First-principles data

MgCuP (P4/nmm)
functional: HLE17
conduction-band effective mass: 0.42 m₀

AuLaO2 (P21/m)
functional: GGA-PBEsol
ΔHf: -2.2 eV per atom

La4As (Pm-3m)
functional: SevenNet-0 (machine-learned potential)
isotropic shear modulus μ (Hill approximation): 9.68 GPa
VRH-averaged elastic modulus E: 26.78 GPa
elastic tensor component C11: 74.19 GPa
elastic tensor component C12: 19.85 GPa
elastic tensor component C44: 4.02 GPa
Poisson's ratio from the Hill-averaged bulk and shear moduli: 0.382

beta-cristobalite SiO2 (I-42d)
functional: r²SCAN
isotropic shear modulus μ (Hill approximation): 32.74 GPa
VRH-averaged elastic modulus E: 66.91 GPa
energy relative to the P41212 phase: -1.21 meV atom⁻¹
Poisson's ratio from the Hill-averaged bulk and shear moduli: 0.022
polycrystalline longitudinal sound velocity: 5.502 km s⁻¹
observed: SiO2 (amorphous): Young's modulus = 73 GPa (bulk); SiO2 (amorphous, fused silica): shear modulus = 32 GPa; SiO2 (amorphous, vitreous): Poisson's ratio = 0.17 (298 K); SiO2 (quartz, P3121): longitudinal speed of sound = 5.8 km/s

MgV2O6 (C2/m)
functional: N12
theoretical Eg^dir: 2.652 eV

BeHgGe2P4 (I-4)
functional: r²SCAN
ΔHf: -0.1 eV per atom

ordered Sc0.25In0.25Al0.5N (C2/m)
functional: optB88-vdW
mean atomic volume: 10 Å³/atom

Hf2SSe2Te (P3m1), +0.75% uniaxial strain along [11-20]
functional: HSE06+D3(BJ)
mean atomic volume: 24 Å³/atom

YBr3 (C2/m)
functional: r2SCAN+rVV10
ΔHf: -2.4 eV per atom
observed: YBr3 (R-3): formation enthalpy = -845.6 kJ/mol, or -2.191 eV/atom (298 K, solution calorimetry in 4 N HX)

MnFe2Co3 (P4/mmm)
functional: r2SCAN+rVV10
electronic density of states near the Fermi level (within about 0.2 eV): 0.180 states/eV per atom
electron spin polarization in an energy window around EF: 62.34 %
maximum atom-resolved spin moment: 3.363 μ_B

Fr3LuF6 (I4/m)
functional: r2SCAN+D3(BJ)
remark: doubtful
mh* (harmonic average over directions): 7.666 m₀

In4AlP4As (Imm2)
functional: HSE
minimum optical phonon frequency ω_min at the Γ point (imaginary modes negative): 54.02 cm⁻¹

hexagonal-diamond Ge (P63/mmc), +3% uniaxial strain along [1-100]
functional: r²SCAN
length of lattice vector a: 4.078 angstrom
c lattice constant: 6.575 angstrom
ρ_calc: 5.187 g/cm^3
avg. NN distance rNN: 2.464 angstrom
minimum distance from Ge to its nearest neighbors: 2.464 angstrom
longest center-to-vertex distance in the Ge coordination polyhedron: 2.489 angstrom
observed: Ge (P63/mmc): a = 3.986, c = 6.577 Å (nanostructure, synchrotron X-ray diffraction); unstrained Ge (α, Fd-3m): density = 5.32 g/cm³

MoO2I2 (Cc), fixed MoO2Br2 cell
functional: HSE
theoretical bandgap: 0.9 eV

CaSe3 (Cmcm)
functional: TM
ΔHf: -0.9 eV per atom

MnTe (Cmc21), uniaxial strain ∥ [100]: +0.8%
functional: GGA-PBEsol
longest center-to-vertex distance in the Te coordination polyhedron: 2.667 angstrom